DFT results

Pt1 S2 Se2 Zr1 (Pm) / PBE+D3(BJ) / ΔEf -0.89 eV/atom
Cr1 Mo1 N2 (P-3m1) / MACE-MPA-0 (machine-learned potential) / ΔEf -0.43 eV/atom
C1 N3 Sc4 (Pm-3m) / GGA-PBE / ΔEf -1.47 eV/atom
Cr1 In1 Mn4 (P63mc) / GGA-PBE / ΔEf 0.20 eV/atom
Fe2 Sb1 Te1 (P-6m2) / PET-OMat-S (machine-learned potential) / ΔEf 0.06 eV/atom
Al2 F8 K1 Tl1 (Cmmm) / GGA-PBEsol / ΔEf -3.18 eV/atom
Ba1 Cd1 Fe1 H6 (F-43m) / DFT-LDA / ΔEf -0.30 eV/atom
C2 Ge2 Si3 Sn1 (Cmm2) / AM05 (remark: doubtful: it includes the strain energy of another functional's geometry) / ΔEf 0.38 eV/atom
Co6 Mo1 Nb1 (P4/mmm) / DFT-LDA (remark: doubtful) / ΔEf -0.21 eV/atom
As2 Ga4 N1 P1 (Pmm2) / PBE+D3(BJ) / ΔEf 0.27 eV/atom
SrCaCr2Bi4 (P4mm) / DFT-LDA (remark: not the ground state; doubtful) / ΔEf -0.09 eV/atom
LiRuGa2 (Fm-3m) / MS2 / ΔEf -0.37 eV/atom
Al1 La3 O6 (R32) / GGA-PBEsol / ΔEf -3.32 eV/atom
rock-salt titanium monosulfide / GGA-PBE / ΔEf -1.20 eV/atom [experiment: TiS (NiAs type, P63/mmc): formation enthalpy = -271.96 kJ/mol, or -1.4093 eV/atom (298 K)]
Mo1 S4 W1 (P-6m2) / rev-vdW-DF2 / ΔEf -1.00 eV/atom
Sb1 Sc1 Se1 Te2 (Cm) / PET-MAD-S 1.6+D3(BJ) (machine-learned potential) / ΔEf -0.86 eV/atom
C1 S2 Zr2 (I4/mmm) / PET-MAD-S 1.6 (machine-learned potential) (remark: doubtful: it includes the strain energy of another functional's geometry) / ΔEf -0.98 eV/atom
Al1 Ga1 In2 S6 (P-6m2) / r²SCAN+D3(BJ) (remark: doubtful: it includes the strain energy of another functional's geometry) / ΔEf -0.87 eV/atom
Heusler MnNi2Sn (Fm-3m) / GGA-PBE / ΔEf -0.16 eV/atom [experiment: formation enthalpy = -0.3078 eV/atom (298 K, direct reaction calorimetry)]
Ni4 P2 Tb1 (P42/mnm) / GGA-PBE / ΔEf -0.84 eV/atom
Bi1 S1 Sc1 Te2 (R3m) / DFT-LDA / ΔEf -0.90 eV/atom
FeCl3 (P63/mcm) / SevenNet-0 (machine-learned potential) (remark: doubtful: it includes the strain energy of another functional's geometry) / ΔEf -0.75 eV/atom [experiment: FeCl3 (R-3): formation enthalpy = -404.6 kJ/mol, or -1.048 eV/atom (298 K)]
In3Ag5O4 (Cm) / rev-vdW-DF2 / ΔEf -0.33 eV/atom
Ge3 Pd4 Si1 (Pm) / PET-OMat-S (machine-learned potential) / ΔEf -0.46 eV/atom
C5 Hf1 W4 (R-3m) / DFT-LDA (remark: doubtful: it includes the strain energy of another functional's geometry) / ΔEf -0.07 eV/atom
Au3 Cu3 Sn2 (P-6m2) / AM05 (remark: doubtful: it includes the strain energy of another functional's geometry) / ΔEf -0.02 eV/atom
Ge1 Si9 Sn6 (R3m) / GGA-PBE / ΔEf 0.15 eV/atom
rubidium germanium iodide (P21/m) / SCAN (remark: doubtful: it includes the strain energy of another functional's geometry) / ΔEf -1.00 eV/atom
S6 Se1 Sn4 Te1 (Pm) / PBE+D3(BJ) / ΔEf -0.44 eV/atom
Au1 Cr1 Se2 (P-3m1) / PET-OMat-S (machine-learned potential) / ΔEf -0.16 eV/atom
Co1 Ni1 Si1 Ta1 (P4mm) / GGA-PBE (remark: doubtful: it includes the strain energy of another functional's geometry) / ΔEf -0.24 eV/atom
Co1 Ni2 Pt1 Si4 (Pm) / PW91 / ΔEf -0.52 eV/atom